Simulation summary

| formula | space group | case | method | remark | result | experiment |
|---|---|---|---|---|---|---|
| orthorhombic Sc2ZnGa | Amm2, No. 38 | - | r2SCAN | - | formation energy -0.52 eV/atom | - |
| trigonal Ru2P2O7 | P-31m, No. 162 | - | r2SCAN | - | formation energy -1.47 eV/atom | - |
| cadmium chromium selenide spinel | - | - | r2SCAN | - | theoretical least direct gap 1.08 eV | band gap = 1.32 eV (spinel) |
| triclinic FeSiO3 (ferrous metasilicate) | P-1, No. 2 | - | r²SCAN+U | - | theoretical least direct gap 3.06 eV | - |
| rhombohedral LaEuZr2N4 | R-3m, No. 166 | - | r2SCAN | - | volume 14.3 Å³/atom | - |
| tetragonal BaBe(OH)4 | I41/a, No. 88 | - | HSE06 | - | theoretical least direct gap 6.73 eV | - |
| rhombohedral Cr2SbAsO6 | R3, No. 146 | transition: Curie | r²SCAN+rVV10 fit to orders | - | Curie-Weiss temperature by the fit to orders -457 K; magnon bandwidth by the fit to orders 72 meV | - |
| hexagonal CsMgVO4 | P63, No. 173 | - | PBE | - | density 3.31 g/cm³; energy above competing phases -38 meV/atom; cohesive energy 5.38 eV/atom | - |
| monoclinic K2SnGeF6 | Pm, No. 6 | - | an optimally tuned hybrid (PBE-based) | - | tuned share of exact exchange at short range 46.8 %; spread of the Wannier function that it's tuned on 4.50 Å² | - |
| Cs2SeBr6 | Fm-3m | - | rev-vdW-DF2 | - | volume 34.1 Å³/atom | - |
| monoclinic Na2Ti6O13 (sodium hexatitanate) | C2/m, No. 12 | - | r2SCAN | - | net magnetic moment 0.00 μB/atom | - |
| monoclinic Li4CoTiO6 | C2, No. 5 | - | r²SCAN+U | - | largest atomic moment 1.03 μB; magnetisation 0.00 T; lead of parallel spins over the best other order -1 meV per magnetic atom | - |
| trigonal NaCo2O4H | P-3m1, No. 164 | no spin | r2SCAN | - | volume 8.4 Å³/atom | - |
| tetragonal Sr5Ni2Sn | I4/mcm, No. 140 | - | r2SCAN | - | net magnetic moment 0.00 μB/atom | - |
| orthorhombic LaNi2Al5 | Immm, No. 71 | - | PBE | - | shear modulus 60 GPa; Young's modulus 149 GPa | - |
| CsEu2Br4Cl | I4/mcm | - | r²SCAN+rVV10 | - | density 5.14 g/cm³; energy above competing phases 18 meV/atom; cohesive energy 3.97 eV/atom | - |
| rutile SnO2 | P42/mnm | - | HSE06 | - | formation energy -1.69 eV/atom | formation enthalpy = -581 kJ/mol (tetragonal, 293 K) |
| Na2GaBO4 | Pc | - | r2SCAN | - | net magnetic moment 0.00 μB/atom | - |
| orthorhombic YSc2Si2 | Pmc21, No. 26 | - | r2SCAN | the magnetic order is undecided | largest atomic moment 0.14 μB; magnetisation 0.06 T; size of the spin polarisation at Fermi level 8 %; lead of parallel spins over the best other order 4 meV per magnetic atom | - |
| LiFe3Co3P4 | P-6m2 | - | LDA | - | density 6.78 g/cm³; states at Fermi level 0.79 per eV per atom | - |
| orthorhombic YCoGa2 | Cmcm, No. 63 | - | PBE | - | volume 17.5 Å³/atom | - |
| rhombohedral AgYCdTe3 | R3m, No. 160 | - | HSE06 | - | theoretical least direct gap 2.07 eV | - |
| IrSbP | Pc | - | r2SCAN | - | net magnetic moment 0.00 μB/atom | - |
| trigonal PaO2I | P-3m1, No. 164 | - | r²SCAN+rVV10 | - | volume 18.9 Å³/atom | - |
| Sr5PtHg2 | Fmmm | - | r2SCAN | - | formation energy -0.56 eV/atom | - |
| VBr2 | Pnn2 | transition: Néel | PBE force theorem, Monte Carlo | - | Néel temperature by the force theorem 256 K | VBr2 (P-3m1): Néel temperature = 29.5 K (by neutron powder diffraction) |
| cubic BaBeSiO4 | P213, No. 198 | - | DD-r²SCANH with spin-orbit coupling | - | theoretical band gap 8.43 eV | - |
| rhombohedral WO3 (tungsten trioxide) | R3c, No. 161 | - | r²SCAN+D4, harmonic | - | lowest optical phonon at Γ (negative if imaginary) by r2SCAN 72 cm⁻¹; highest phonon at Γ without the LO shift by r2SCAN 1070 cm⁻¹; lowest phonon among the waves that double the cell (negative if imaginary) by r2SCAN 57 cm⁻¹; most imaginary phonon (negative, or 0 if there is none) by r2SCAN 0 cm⁻¹; top of the phonon spectrum by r2SCAN 1070 cm⁻¹; mean phonon frequency by r2SCAN 404 cm⁻¹ | - |
| cotunnite-type strontium chloride | - | - | PBE | - | net magnetic moment 0.00 μB/atom | - |
| TaReB | P-62m | no spin | PBE | - | volume 12.7 Å³/atom | - |
| orthorhombic KNa2BiF6 | Pmn21, No. 31 | - | r²SCAN+rVV10 | - | formation energy -2.86 eV/atom | - |
| hexagonal CsVCl3 (cesium vanadium trichloride) | P63/mmc, No. 194 | element: V | r²SCAN+U (U by linear response) | - | band gap by r2SCAN with its own U alone 5.95 eV | - |